Computed values

- SiHCl₃(a) → SiCl₃(a) + H(a) on the Mo(111) facet: r²SCAN+rVV10//rev-vdW-DF2 (remark: the same calculation in rev-vdW-DF2 missed its lab check; it probably has a faster way to split; the saddle is mainly another motion than the bond's breaking; further bonds break past the saddle) activation barrier from the adsorbed reactant 0.02 eV, energy of the transition state relative to the gas-phase reactant -0.81 eV
- bixbyite In2O3 in Ia-3, Li on In's site, on the In site with 6 O neighbours at a mean 2.19 Å, net spin 1 μB at charge -1 and 0 μB at charge -2: DD-r²SCAN (remark: one charge is never the lowest (negative U); such barriers missed their lab check, and real ones can be far lower) classical capture barrier from the configuration-coordinate curves (electron capture at charge -1) 0.02 eV, Marcus capture barrier (electron capture at charge -1) 0.03 eV
- glassy CaMgSi₂O₆, reaction Ca-O + H2O → Ca-OH + H-O of one molecule with one Ca-O bond, at one 2.27 Å bond picked as typical, with the attacked Ca bonded to 6 O, and the leaving O to 1 Si and 2 Ca at angles of 117° and 135° to the bond: r²SCAN+rVV10 (remark: a learned potential made the glass; other bonds change too; the attacked bond doesn't fully break) zero-point correction to the transition-state energy (relative to the free gas and the empty glass) 0.08 eV, zero-point correction to the reaction energy (from the free gas and the empty glass) 0.08 eV
- RuAl in Pm3̄m, V_Al–S complex: RPBE on rescaled r²SCAN geometries (remark: not checked against measurements; the lone vacancy reconstructs, with one Ru atom moved from its own site to a site of Al) log10 of the vacancies per host atom needed to trap half of the S (100 °C) -64.9, log10 of the vacancies per host atom needed to trap half of the S (400 °C) -35.9, log10 of the vacancies per host atom needed to trap half of the S (800 °C) -22.5
- low-density amorphous structure of InGaZnO₄ at 5.53 grams per cubic centimetre, In atom (bonded to 6 O at 2.10 to 2.34 Å), defect-free, quenched sample 2: r²SCAN (remark: such values missed their lab check, which had only other elements; a learned potential made the glass) quadrupole coupling C_Q of ¹¹⁵In -188 MHz, field-gradient asymmetry η 0.58
- CH₃C(CH)CH* dissociation into CH₃CCH* and CH* on the Al/Rh-terminated RhAl(110) surface: rev-vdW-DF2 (remark: not checked against measurements) reaction energy (each species adsorbed separately) 0.14 eV
- SiMe3(NHSiMe3) adsorbed on bare α-MoO3(010), coverage 0.77 per nm², intact: r²SCAN+rVV10 (remark: not checked against measurements; the gap nearly closes, so it's sensitive to the cell and method) adsorption energy (negative if bound) -0.54 eV
- adsorbed cyclo-CCCH₂CH₂CHCHCH₂CH on the (0001) surface of ruthenium: rev-vdW-DF2 shortest bond from adsorbate C to surface Ru 2.05 Å, shortest bond from adsorbate H to surface Ru 1.89 Å, longest C-C bond length within the adsorbate 1.55 Å, C-H bond length within the adsorbate 1.17 Å
- non-crystalline In-Zn oxide of metal composition In:Zn = 1:3, O atom (bonded to 1 In and 3 Zn; 2.66 Å from the defect) at an O vacancy holding one H (charge +1; as H on metal; the missing O was bonded to 1 In and 3 Zn; nearest metals Zn at 1.7 Å, In at 2.1 Å, Zn at 2.2 Å, Zn at 2.5 Å and Zn at 3.1 Å): LAK on r²SCAN geometries (remark: such values missed their lab check; a learned potential made the glass) quadrupole coupling C_Q of ¹⁷O 2.82 MHz
- hydroxylated monoclinic ZrO₂(1̄11) with 4.5 bridging OH nm⁻², reaction O-H* + RuCpEt(CO)2 → O-Ru(C5H5)(CO)2* + C2H6 (RuCpEt(CO)2 = dicarbonyl(cyclopentadienyl)(ethyl)ruthenium), 1.33 nm² cell, gas at 10 Pa: transition-state theory on optB88-vdW//r²SCAN+rVV10 (remark: r2SCAN+rVV10 missed its lab check on sticking probabilities; the saddle may be that of another motion; with estimated vibrations) log10 of the net rate per site in s⁻¹, ignoring competing reactions (150 °C) -9.7, log10 of the net rate per site in s⁻¹, ignoring competing reactions (250 °C) -8.0, log10 of the net rate per site in s⁻¹, ignoring competing reactions (350 °C) -6.8, log10 of the net rate per site in s⁻¹, ignoring competing reactions (450 °C) -6.0
- one fluorine atom introduced into the amorphous Ti₄₂Si₈N₅₀ structure, in one cell, at the most stable site, with nearby atoms Ti 2.10, Ti 2.17, Ti 2.17, Ti 2.46 Å away, without zero-point energy: PBEsol on rescaled r²SCAN geometries (remark: not checked against measurements; a most stable site has a host atom moved to another place, and a lower one may have been missed; a learned potential made the glass) solution energy at the most stable site (per atom, from F2 gas) -4.03 eV
- gaseous ZnH, name: zinc monohydride: binary-encounter-Bethe (BEB) theory on Hartree-Fock orbitals with an ωB97M-V threshold (remark: not checked against measurements) electron-impact ionization rate coefficient (Maxwellian electrons, kT = 2 eV) 4.3e-16 m³/s, electron-impact ionization rate coefficient (Maxwellian electrons, kT = 3 eV) 2.3e-15 m³/s, electron-impact ionization rate coefficient (Maxwellian electrons, kT = 5 eV) 1e-14 m³/s, electron-impact ionization rate coefficient (Maxwellian electrons, kT = 10 eV) 3.8e-14 m³/s
- hydrogen interstitial (H_i) in amorphous In-Zn oxide with In:Zn = 1:1, 162-atom sample no. 1, Fermi level at the conduction band minimum, against ½H2: HSE06 (relaxed in HSE06) (remark: a learned potential made the glass; not checked against measurements; includes a lasting rearrangement of the glass) formation energy at the most stable site (charge -1, as a hydroxyl beside two trapped electrons) -0.45 eV
- Ba₂Bi₃ in Immm, axes a < b < c: r²SCAN (remark: without dispersion, so weakly bound layers or chains may lie too far apart) lattice constant a 4.827 Å, lattice constant b 7.959 Å, lattice constant c 10.245 Å [experiment: a = 4.819, b = 7.989, c = 9.982 Å (293 K, diffraction, on the paper's own axes)]
- CH₂ on α-cristobalite SiO₂(101) with 4.9 single silanols per nm², coverage 0.61 per nm², intact: ωB97M-V//r²SCAN+rVV10 (remark: the same calculation in r2SCAN+rVV10 missed its lab check; at best metastable, as a reacted form is lower in r2SCAN+rVV10) adsorption energy (negative if bound) -0.80 eV
- non-crystalline NbSi₂, melt-quenched, atoms at rest: LDA + Kubo-Greenwood on PBEsol geometries (remark: the same calculation in r2SCAN missed its lab check on glasses; such Si-rich glasses come out far too low; a learned potential made the glass) residual resistivity 201 μΩ cm
- gas-phase abstraction Pt(CH3)2(cod) + CH3 → Pt(CH2)(CH3)(cod) + CH4, cod: 1,5-cyclooctadiene: PW6B95-D3(BJ)//ωB97X-D3(BJ) (remark: the same calculation in ωB97M-V missed its lab check on transition metals' reaction enthalpies) reaction enthalpy at 298 K -38.5 kJ/mol
- ordered Hf₀.₅Zr₀.₅O₂ in Pc, pair made of substitutional F on the O site and substitutional W on the Hf site (F(O)–W(Hf)), an ordered alloy, in its lowest form at each charge: r²SCAN (remark: not checked against measurements) transition level above valence band (+1/0) 3.70 eV, pressure coefficient of the transition level's height above the valence band (+1/0) 32 meV/GPa, pressure coefficient of the transition level's depth below the conduction band (+1/0) -19 meV/GPa
- dissociative ionization of gaseous CFClBr into CClBr + F⁺ + 2 e⁻ by electron impact: B2GP-PLYP-D3(BJ)//ωB97X-D3(BJ) (remark: not checked against measurements) thermochemical threshold energy at 0 K 21.58 eV
- the reaction HCOOH* → CHOH* + O* on Rh(211) precovered with 1.7 hfac per nm², 1.78 nm² cell, hfac: hexafluoroacetylacetonate: rev-vdW-DF2 (remark: the search may have missed a lower arrangement of the layer) O-C distance in the transition state (breaking bond) 2.00 Å, magnitude of the transition state's imaginary frequency (rigid slab) 354 cm-1, net Bader charge on the adsorbate in the transition state -0.46 e, zero-point correction to the forward barrier -0.07 eV
- fluorinated wurtzite ZnO(101̄0) with 11.9 F/nm², ligand transfer F* + SiCl4 → Cl* + SiFCl3, which hands Cl to a top Zn atom (originally bonded to 4 F and 1 O), 1.34 nm² cell: r²SCAN+rVV10 (remark: the surface is metastable, as it has a lower form) Cl-Zn distance at the transition state (a bond that the reaction forms) 2.35 Å, Si-F distance at the transition state (a bond that the reaction forms) 1.74 Å, Si-Cl distance at the transition state (a bond that the reaction breaks) 2.40 Å, F-Zn distance at the transition state (a bond that the reaction breaks) 2.35 Å, lower bound on the transition state's imaginary frequency 71 cm-1
- P2O5-SiO2 glass with an atomic ratio Si:P of 8:1 (model composition Si₃₂P₄O₇₄), reaction P=O + H2O → P(OH)-OH of one molecule with one P=O bond, at one 1.45 Å bond picked for a low transition state, with the attacked P bonded to 4 O, and the double bond's O to 1 P, with the molecule beside it, before it reacts: r²SCAN+rVV10 (remark: the glass is a bond-switching model) Bader charge of the attacked P 3.78 e, Bader charge of the double bond's O -1.47 e, Bader charge of the molecule's O -1.28 e, Bader charge of the transferred H 0.65 e
- a-Si₃N₄ surface terminated by NH₂ (4.3 nm⁻²) and NH (4.3 nm⁻²), with Mo(cht)(CO)₂ chemisorbed through loss of CO from Mo(cht)(CO)₃, reaction Mo(cht)(CO)2* + H2 → MoH(cht)(CO)2* + H* (with that H on an atom that held the fragment), 1.16 nm² cell: HSE06-D3(BJ)//r²SCAN+rVV10 (remark: not checked against measurements; its edge-sharing tetrahedra may be unusually reactive; one patch of a glass that a learned potential made; other bonds change too; the reference surface relaxed to a lower form; the slab has a lower form) reaction energy (from the separated reactants to the adsorbed products) 0.47 eV
- W₅Si₃ in I4/mcm, Si vacancy (V(Si)), site of multiplicity 4 and symmetry 422: RPBE + dilute-defect thermodynamics (remark: the same calculation in r2SCAN missed its lab check on diffusion in compounds) effective (Arrhenius) formation energy at 300 °C (stoichiometric crystal) 0.57 eV, effective (Arrhenius) formation energy at 300 °C (0.2 at.% excess Si) 1.16 eV, effective (Arrhenius) formation energy at 300 °C (0.2 at.% excess W) 0.35 eV
- gas-phase dissociative ionization e⁻ + AuMe(C2H4) → Au(C2H4) + CH3⁺ + 2 e⁻: ωB97M-V//ωB97X-D3(BJ) (remark: not checked against measurements) thermochemical threshold energy at 0 K 13.02 eV
- missing O atom with F added, near the boundary of amorphous HfO₂ on amorphous SiO₂, 1.2 Å into the amorphous HfO2 from interface 1: HSE (remark: one site in one model; a nearby site is lower; a lower state of another sort isn't counted; a lower structure may be missing; includes a wider rearrangement of the stack; not checked against measurements) binding energy (positive if bound) relative to a free F atom (Fermi level at the VBM of amorphous HfO2) 2.85 eV, binding energy (positive if bound) relative to a free F atom (Fermi level at mid-gap of amorphous HfO2) 5.62 eV
- reaction CrOF₄⁺(g, rearranged) → CrF₄⁺(g) + O(g): ωB97M-V//ωB97X-D3(BJ) (remark: not checked against measurements; the double hybrid and the other functionals disagree; spin-contaminated) dissociation energy at 0 K 1.01 eV
- TiTaN₂ in I4₁/amd, substitutional Cu on the Ta site (Cu(Ta)), an ordered alloy: RPBE on r²SCAN geometries (remark: not checked against measurements) solution energy (against bulk Cu and bulk Ta) 2.28 eV
- the aqueous equilibrium [Al(H2O)6]³⁺ + C6H15NO3 ⇌ [Al(C6H16NO3)(OH)(H2O)4]³⁺ + H2O, ligand, in any protonation state: triethanolamine: ωB97M-V/SMD//B3LYP-D4 with no outer waters (remark: this method missed its lab check; the method's mean absolute error on like measurements is 8.1 log units) log10 of the binding constant at 25 °C 12.0, standard Gibbs energy of reaction at 25 °C -68.5 kJ/mol
- gas-phase dissociation GaEtCl2⁻ → GaCl2 + C2H5⁻: ωB97M-V//ωB97X-D3(BJ) (remark: not checked against measurements) dissociation energy at 0 K 4.42 eV
- amorphous multicomponent oxide with In, Ga and Zn cations in a mole ratio of 2:1:2, O atom (bonded to 3 In and 1 Zn; 3.48 Å from the defect) at an O vacancy holding two H (charge 0; as two H on metals; the missing O was bonded to 2 In and 2 Zn; nearest metals In at 2.2 Å, In at 2.2 Å, Zn at 2.6 Å, Zn at 3.1 Å and In at 3.7 Å): LAK on r²SCAN geometries (remark: such values missed their lab check; a learned potential made the glass) quadrupole coupling C_Q of ¹⁷O -2.56 MHz
- YCl₂⁺ + H + 2e⁻ channel in electron ionization of gaseous YHCl₂: B2GP-PLYP-D3(BJ)//ωB97X-D3(BJ) (remark: not checked against measurements) thermochemical threshold energy at 0 K 9.48 eV